DFT results

ordered Hf0.5Ti0.5N (space group No. 164), carbon incorporated on the nitrogen sublattice, doped with 25% carbon / DFT-r2SCAN / cell parameter a: 3.115 angstrom / lattice constant c: 5.356 angstrom / ⟨dNN⟩ (dopant site, 6-fold coordination): 2.239 angstrom / atomic volume change ΔΩ/Ω0: 2.456 %
ThCr2Si2-type barium iron arsenide, (100) surface plane, 9.8-Å-thick slab / RPBE (remark: doubtful) / vacuum work function: 3.65 eV [experiment: BaFe2As2 (122-type iron arsenide, I4/mmm): work function 1.8 eV ((001) face, photoemission spectroscopy)]